Simulation summary

At the r²SCAN level, Mo8NiP3 (P1) shows a ΔE_f of -0.35 eV atom⁻¹.

According to HSE06, Sr2TeF2 (P-3m1) has a calculated smallest direct gap of 2.60 eV.

According to r²SCAN, Lu4Na2Si8PN17 (Cm) has a magnetic moment of 0.00 μB/atom.

At the HSE06 level, Ra3SnO (P63/mmc) shows a magnetic moment of 0.00 μB/atom.

At the r2SCAN+U level, Ta8IrCr7O32 (P-1) shows a shear modulus of 110 GPa and a Young's modulus (Y) of 276 GPa.

According to HSE06, LuScAl2O6 (P21/m) has a high-frequency dielectric constant ε_∞ of 3.77, a frequency of the lowest-lying optic mode at the zone centre of 128 cm⁻¹ and a highest zone-centre phonon wavenumber with the longitudinal-optical (LO) correction of 805 cm⁻¹.

According to r²SCAN, Sc6Zr14CdB38Bi (P3m1) has a ΔE_f of -0.98 eV atom⁻¹.

At the r²SCAN level, NbSn4O6 (P21212) shows a calculated electronic band gap of 0.94 eV.

According to r²SCAN, the (100) Zn2Ag2Sc3 surface (Immm) has a γ_surf of 1.27 J/m².

According to r²SCAN, Pd2HfLi (I4/mmm) has an average volume per atom of 15.7 Å³/atom.

At the r²SCAN level, a native oxygen interstitial in V6Ca4Ba6O25 (P-3) shows an E_bind (single O interstitial) of 0.92 eV, a V(host + one O atom) − V(host) of 10.8 Å3 and a ΔM_tot of the cell on adding one O atom of 0.00 μB.

At the r²SCAN level, the (112) AlMg2AgS4 surface (I-4) shows a γ_surf of 0.71 J/m².

At the HSE06 level, BiRaNaTe3 (Cmcm) shows a calculated smallest direct gap of 1.26 eV and a calculated band gap in the presence of spin-orbit coupling of 0.35 eV.

According to r²SCAN, InZn4Mg11S16 (I4/mmm) has a theoretical density of 3.42 g/cm3, an energy above the lowest-energy combination of other phases of 108 meV/atom, an energy of cohesion of 3.66 eV atom⁻¹ and a Fermi-level density of states of 0.07 per eV per atom.

According to the study of doping limits (r2SCAN, against HSE06's band edges), silver chromate (Ag2CrO4) (Fddd) has a depth of the n-type pinning level below the bottom of the conduction band of 0.04 eV.

According to r2SCAN+rVV10, BiCa2I (I41/amd) has a theoretical density of 5.02 g/cm3 and an energy of cohesion of 3.47 eV atom⁻¹.

According to r²SCAN, W2TaGe (P4/nmm) has a magnetic moment of 0.00 μB/atom.

At the r2SCAN+rVV10 level, Ir2HgS4 (Fd-3m) shows an average volume per atom of 19.0 Å³/atom.

At the r2SCANh level, SnIn15MgK15O32 (Cm) shows a calculated electronic band gap of 3.14 eV.

At the derived from the study of a defect (r2SCAN, against HSE06's band edges), and from the study of self-trapping (r2SCAN, with the carrier's self-interaction removed) level, interstitial H in Bi3VO7 (P-1) shows a hole-to-proton replacement energy of -1.20 eV.

At the HSE06 level, N2H8CsAgZn4F12 (Pm) shows a calculated electronic band gap of 5.31 eV.

At the r²SCAN level, TiCa2O4 (Pbca) shows a theoretical density of 3.68 g/cm3, an energy above the lowest-energy combination of other phases of 23 meV/atom and an energy of cohesion of 6.25 eV atom⁻¹.

At the r²SCAN level, PbBiInSn6Te9 (P3) shows a shear modulus of 20 GPa and a Young's modulus (Y) of 49 GPa.

According to r²SCAN, the (10-12) Al2Ag3C surface (P63/mmc) has a γ_surf of 1.00 J/m².

At the r²SCAN level, a hydrogen interstitial in Ni4SmLa3 (Pmm2) (remark: 4f moments left out) shows an E_bind (single H interstitial) of 0.57 eV, a V(host + one H atom) − V(host) of 3.5 Å3 and a ΔM_tot of the cell on adding one H atom of 0.00 μB.

At the r2SCAN+U level, FeNi19O20 (C2/c) shows a bulk modulus of 211 GPa.

At the r²SCAN level, BCAO (BaCo2(AsO4)2) (R-3) shows an average volume per atom of 13.1 Å³/atom. As measured, BaCo2(AsO4)2 (R-3) has a volume of 13.08 Å³/atom (293 K, diffraction).

At the r²SCAN level, Pd3Y5 (P63/mcm) shows a theoretical density of 6.50 g/cm3, an energy above the lowest-energy combination of other phases of 35 meV/atom, an energy of cohesion of 4.78 eV atom⁻¹ and a Fermi-level density of states of 0.84 per eV per atom.

At the r2SCAN+rVV10 level, La5Ni2PtGa2Si3BrF (P3m1) (remark: the magnetic order is undecided) shows a magnetic moment of 0.04 μB/atom.

At the r2SCAN+rVV10 level, the (213) MnGeSb2 surface (I-42d) (remark: may be polar) shows a γ_surf of 0.75 J/m².

At the HSEsol level, Mg13ZnGe14Sb27P (P1) shows a ΔE_f of -0.11 eV atom⁻¹.

At the r²SCAN level, the (130) In4Sc6AuAg4Li5O20 surface (C2/m) shows a valence band maximum below the vacuum level of 5.26 eV.